formula	space group	system	method	mean atomic volume [Å³/atom]	observed
GePb2Te3	P-3m1	at 2 GPa	LDA	28.7	-
SiGe5P6	Cm	-	r2SCAN+D3(BJ)	21.4	-
ilmenite-type LiNbO3	R-3	-	r2SCAN	11.1	volume 11.26 Å³/atom (diffraction)
AlB2-type ZrB2	-	-	LAK	10.5	volume 10.18 Å³/atom (diffraction)
Au3Si	P63/mmc	-	HSE06	17.1	-
GaInSc6N8	R3m	-	PBEsol	11.1	-
Ti3TaGe2	I4mm	-	vdW-DF3-opt2	16.0	-
Pd2YLaO5	Pm	-	SCAN+rVV10	13.1	-